compound  symmetry  system  method  remark  result  measured
trigonal Sr3Li2Zn2As4  P-3m1  -  PET-MAD-S 1.6 (machine-learned potential)  -  ΔHf -1.03 eV per atom  -
rhombohedral InMoN2  R-3m  -  HSE  -  density of electronic states g(E) within roughly 0.2 eV on either side of the Fermi level 0.401 states/eV per atom; ⟨vF⟩ 5.530 10⁵ m/s  -
cubic CrMg6  Fm-3m  -  PET-OMat-S (machine-learned potential)  not the ground state; without LO-TO splitting  ω_max(Γ) 317 1/cm  -
orthorhombic PbSiGe2  Amm2  uniaxially strained by +1.6% along [100]  HSE  -  density of electronic states g(E) within roughly 0.2 eV on either side of the Fermi level 0.036 states/eV per atom  -
rhombohedral MgGa2SnO6  R3  -  WC  -  calculated bandgap energy 2.50 eV  -
orthorhombic Zr2PdSi2  Immm  uniaxially strained by +2% along [010]  optB88-vdW  -  density of electronic states g(E) within roughly 0.2 eV on either side of the Fermi level 0.673 states/eV per atom  -
cubic V6RhGa  Pm-3  -  vdW-DF3-opt1  doubtful: it includes the strain energy of another functional's geometry  ΔHf -0.28 eV per atom  -
cubic HfSiO4  F-43m  uniaxially strained by -2.4% along [110]  evGW0@r2SCAN  -  calculated bandgap energy 7.38 eV  unstrained HfSiO4 (amorphous): band gap 6.0 eV
monoclinic PdGeS4  P2/m  -  rev-vdW-DF2  -  ρ 4.522 g/cc; average nearest-neighbor distance 2.395 Å; unit cell dimension a 5.361 Å; unit-cell parameter b 3.495 Å; lattice constant c 6.025 Å; conventional unit-cell parameter β 91.45 °  -
cubic SnF4  I-43m  -  M06-2X  -  calculated lowest direct bandgap 9.380 eV  -
orthorhombic C3H3IO2  Cmce  at a pressure of 1 GPa  SevenNet-0+D3(BJ) (machine-learned potential)  -  V/N 12.1 Å^3/atom  C3H3IO2 (Cmce) at ambient pressure: volume 13.97 Å³/atom (213 K, diffraction)
monoclinic Mg2Cd3ZnO6  P2/m  uniaxial ε_[010] = -1.5%, ε⊥ = 0  PBE0@PBE  -  calculated bandgap energy 2.27 eV  -